Simulation summary

Crystal & Space group & System & Functional & Result & lab value \\
\hline
YScGa₄N₆ (yttrium scandium gallium nitride) & Cm, monoclinic & - & GGA-PBE & length of lattice vector a 5.861 angstrom; b-axis lattice constant 10.18 angstrom; c-axis length 5.274 angstrom; angle between the a and c axes of the conventional cell 90.13 ° & - \\
Ti₂NbN₃ (titanium niobium nitride) & I4/mmm, tetragonal & - & GGA-PBE & length of lattice vector a 3.053 angstrom; c-axis length 12.91 angstrom; calculated density 6.365 g/cm^3; average nearest-neighbor distance 2.113 angstrom; closest atom–atom distance 2.089 angstrom & - \\
TaAs₂ (tantalum diarsenide) & C2/m, monoclinic & - & GGA-PBEsol & length of lattice vector a 9.345 angstrom; b-axis lattice constant 3.373 angstrom; c-axis length 7.753 angstrom; calculated density 10.35 g/cm^3; average nearest-neighbor distance 2.595 angstrom; angle between the a and c axes of the conventional cell 119.7 ° & a = 9.329, b = 3.385, c = 7.753 Å (powder XRD, on the paper's own axes), density = 10.34 g/cm³ (NbAs2 type, X-ray density, X-ray diffraction) \\
CsMn₂P₂ (cesium manganese phosphide) & I4/mmm, tetragonal & As at the P position (AsP), 10% As substitution & GGA-PBEsol & length of lattice vector a 3.757 angstrom; c-axis length 14.55 angstrom; average bond length at the dopant site (4 nearest neighbors) 2.361 angstrom; relative change in volume per atom 0.735 % & - \\
Nb₂C (niobium hemicarbide) & P3̄m1, trigonal & - & GGA-PBEsol & length of lattice vector a 3.108 angstrom; c-axis length 4.947 angstrom; calculated density 7.940 g/cm^3; average nearest-neighbor distance 2.179 angstrom; closest atom–atom distance 2.179 angstrom & a = 3.122, c = 4.964 Å (Mo2C type), density = 7.85 g/cm³ (Mo2C type, x-ray) \\
WCrSe4 & P-6m2 & As substituting for Se (next to 3 W), 1 in 16 & rev-vdW-DF2 & length of lattice vector a 3.267 angstrom; c-axis length 12.64 angstrom; average bond length at the dopant site (3 nearest neighbors) 2.537 angstrom; relative change in volume per atom -1.296 % & - \\
ScGaN2 & P3m1 & - & r²SCAN & length of lattice vector a 3.373 angstrom; c-axis length 5.266 angstrom & - \\
TiCrN₂ (titanium chromium nitride) & P4/mmm, tetragonal & Mo at the Cr position (MoCr), 12.5% Mo substitution & GGA-PBEsol & length of lattice vector a 2.944 angstrom; c-axis length 4.154 angstrom; average bond length at the dopant site (6 nearest neighbors) 2.139 angstrom; relative change in volume per atom 0.765 % & - \\
HfNb2 & P-3m1 & - & GGA-PBEsol & length of lattice vector a 4.702 angstrom; c-axis length 5.844 angstrom; calculated density 10.81 g/cm^3; average nearest-neighbor distance 2.851 angstrom; closest atom–atom distance 2.844 angstrom & - \\
zinc blende cadmium monosulfide & F4̄3m, cubic & - & GGA-PBEsol & length of lattice vector a 5.832 angstrom; calculated density 4.837 g/cm^3; average nearest-neighbor distance 2.526 angstrom; average nearest-neighbor distance around S (CN = 4) 2.526 angstrom & a = 5.818 Å (β (cubic)), density = 4.83 g/cm³ (cubic, 298 K) \\
InGaSeTe & P3m1 & - & PBE+D3(BJ) & length of lattice vector a 4.049 angstrom; c-axis length 16.72 angstrom; calculated density 5.474 g/cm^3; average nearest-neighbor distance 2.642 angstrom; average interlayer distance d 8.358 angstrom & - \\
intermetallic NiRhCuAl & Pmm2, orthorhombic & - & GGA-PBEsol & length of lattice vector a 2.667 angstrom; b-axis lattice constant 3.579 angstrom; c-axis length 5.135 angstrom; calculated density 8.544 g/cm^3; average nearest-neighbor distance 2.529 angstrom; average nearest-neighbor distance around Ni (CN = 12) 2.584 angstrom & - \\
4H-SiC & P63mc & N substituting for C (site 1 of 2), 1 in 16 & GGA-PBE & length of lattice vector a 3.092 angstrom; c-axis length 10.09 angstrom; average bond length at the dopant site (4 nearest neighbors) 1.930 angstrom; relative change in volume per atom -0.511 % & - \\
sphalerite zinc telluride & - & - & GGA-PBE & length of lattice vector a 6.180 angstrom; calculated density 5.432 g/cm^3; average nearest-neighbor distance 2.676 angstrom; average nearest-neighbor distance around Zn (CN = 4) 2.676 angstrom & a = 6.101 Å (zincblende, 298 K), density = 5.64 g/cm³ (zincblende) \\
GaAl₃N₄ (gallium aluminum nitride) & Pmn2₁, orthorhombic & - & GGA-PBEsol & length of lattice vector a 3.130 angstrom; b-axis lattice constant 10.84 angstrom; c-axis length 5.040 angstrom; calculated density 4.015 g/cm^3; average nearest-neighbor distance 1.896 angstrom; closest atom–atom distance 1.882 angstrom & - \\
RuSbAs & Pmn2₁, orthorhombic & Ge at the As position (GeAs), -1% biaxial strain in the (010) plane (indexed on the ordered cell), 1 in 8 & GGA-PBE & length of lattice vector a 3.092 angstrom; b-axis lattice constant 6.531 angstrom; c-axis length 5.693 angstrom; average bond length at the dopant site (4 nearest neighbors) 2.559 angstrom; relative change in volume per atom 0.053 % & - \\